Calculated properties

| compound | symmetry | system | method | remark | result | lab value |
|---|---|---|---|---|---|---|
| TaNbSSe3 | P3m1 | point defect Bi_Se (site 2 of 6), 1 of 18 replaced | PBE+D3(BJ) | - | lattice constant a 3.374 Å; cell length c 24.73 Å; avg. dopant–NN distance (3 neighbors) 3.044 Å; relative change in volume per atom 0.308 % | - |
| half-Heusler HfNiPb | - | - | DFT (PBEsol) | - | lattice constant a 6.119 Å; mass density 12.88 g cm⁻³; mean NN distance 2.649 Å; average distance d_avg from Pb to the 4 nearest atoms 2.649 Å | - |
| Sn3TiS4Se4 | P3m1 | point defect Zr_Sn (site 3 of 3), 1 of 12 replaced | PBE+D3(BJ) | - | lattice constant a 3.691 Å; cell length c 23.45 Å; avg. dopant–NN distance (6 neighbors) 2.642 Å; relative change in volume per atom 0.121 % | - |
| HfTi3N4 | R-3m | point defect Zr_Ti (site 2 of 2), 1 of 12 replaced | DFT (PBEsol) | - | lattice constant a 3.056 Å; cell length c 29.72 Å; avg. dopant–NN distance (6 neighbors) 2.198 Å; relative change in volume per atom 1.778 % | - |
| SnSi3O8 | P2/m | point defect Sb_Si (site 2 of 2), 1 of 12 replaced | DFT (PBE) | - | lattice constant a 4.421 Å; length of lattice vector b 2.883 Å; cell length c 8.899 Å; avg. dopant–NN distance (6 neighbors) 2.080 Å; relative change in volume per atom 3.983 % | - |
| potassium hexafluorohafnate | C2/c | - | DFT (PBEsol) | - | lattice constant a 6.538 Å; length of lattice vector b 11.40 Å; cell length c 6.868 Å; mass density 4.808 g cm⁻³; mean NN distance 2.209 Å; conventional unit-cell parameter β 90.43 ° | a = 6.592, b = 11.485, c = 6.91 Å (diffraction, on the paper's own axes), density 4.76 g/cm³ |
| gamma-TiAl | P4/mmm | - | DFT (PBE) | - | lattice constant a 2.826 Å; cell length c 4.065 Å | TiAl (tetragonal P4/mmm): a = 2.826, c = 4.074 Å (phase in multiphase Dy-doped Ti-Al alloy, XRD Rietveld refinement) |
| Hf3Zr2N5 | R-3m | - | DFT (PBE) | - | lattice constant a 3.228 Å; cell length c 39.62 Å | - |
| Hg2ZnSe3 | C2 | point defect Al_Zn, 25% Al doping | DFT (r2SCAN) | - | lattice constant a 6.674 Å; length of lattice vector b 4.640 Å; cell length c 9.966 Å; avg. dopant–NN distance (4 neighbors) 2.437 Å; relative change in volume per atom 0.038 % | - |
| Pb3SSeTe | P3m1 | Bi substituting for Pb (next to 3 S and 3 Se), 1 in 12 | DFT-LDA | - | lattice constant a 4.326 Å; cell length c 10.35 Å; avg. dopant–NN distance (6 neighbors) 2.914 Å; relative change in volume per atom -0.290 % | - |
| La2TiBiO6 | R3 | point defect Zr_Ti, 1 of 4 replaced | DFT (PBEsol) | - | lattice constant a 5.952 Å; cell length c 15.51 Å; avg. dopant–NN distance (3 neighbors) 2.029 Å; relative change in volume per atom 1.125 % | - |
| In4GaSb5 | R3m | - | DFT (PBE) | - | lattice constant a 4.637 Å; cell length c 56.76 Å; mass density 5.362 g cm⁻³; mean NN distance 2.817 Å; closest atom–atom distance 2.702 Å | - |
| Pt3Al | Pm-3m | - | DFT (PBEsol) | - | lattice constant a 3.870 Å; mass density 17.55 g cm⁻³; mean NN distance 2.736 Å; closest atom–atom distance 2.736 Å | a = 3.876 Å (Cu3Au type); Pt3Al (phase not stated): density 17.453 g/cm³ (X-ray) |
| C14 Laves phase TaFe2 | - | - | DFT (PBEsol) | doubtful | lattice constant a 4.697 Å; cell length c 7.734 Å | a = 4.82 Å (hP12) |
| NaCl-type barium oxide | - | - | DFT (PBEsol) | - | lattice constant a 5.489 Å; mass density 6.158 g cm⁻³; mean NN distance 2.745 Å; average distance d_avg from O to the 6 nearest atoms 2.745 Å | a = 5.523 Å (face-centred cubic), density 5.992 g/cm³ |
| wurtzite GaN | P63mc | - | DFT (PBE) | - | lattice constant a 3.220 Å; cell length c 5.246 Å | a = 3.188, c = 5.183 Å (wurtzite) |
| BVS4 | I-4 | - | DFT (PBEsol) | - | lattice constant a 5.045 Å; cell length c 9.106 Å; mass density 2.723 g cm⁻³; mean NN distance 1.965 Å; closest atom–atom distance 1.926 Å | - |
| MoSeTe | P-6m2 | point defect Nb_Mo (next to 3 Se and 3 Te), 25% Nb doping | rev-vdW-DF2 | - | lattice constant a 3.451 Å; cell length c 27.00 Å; avg. dopant–NN distance (6 neighbors) 2.690 Å; relative change in volume per atom 1.547 % | - |
| MgZn3O4 | P3m1 | - | DFT (r2SCAN) | - | lattice constant a 3.251 Å; cell length c 10.37 Å | - |
| Nb2CN | Imma | - | DFT (r2SCAN) | - | lattice constant a 6.305 Å; length of lattice vector b 8.912 Å; cell length c 6.289 Å | - |
| GeCo | Pm-3m | - | DFT (PBE) | - | lattice constant a 2.928 Å; mass density 8.700 g cm⁻³; mean NN distance 2.536 Å; closest atom–atom distance 2.536 Å | GeCo (Ni3Sn4 type, C2/m): density 8.24 g/cm³ (pycnometric) |
| Cd2ZrO4 | I41/amd | point defect N_O, 1 of 16 replaced | DFT (PBE) | - | lattice constant a 6.607 Å; cell length c 9.379 Å; average nearest-neighbor distance at the doped site 2.097 Å; relative change in volume per atom 0.313 % | - |
| In3Ga2P4As | R3m | - | DFT (PBE) | - | lattice constant a 4.119 Å; cell length c 50.65 Å; mass density 4.570 g cm⁻³; mean NN distance 2.489 Å; closest atom–atom distance 2.382 Å | - |
| ScGaS3 | R3c | - | DFT (PBE) | - | lattice constant a 6.396 Å; cell length c 17.27 Å; mass density 3.434 g cm⁻³; mean NN distance 2.402 Å; average distance d_avg from Sc to the 6 nearest atoms 2.577 Å | - |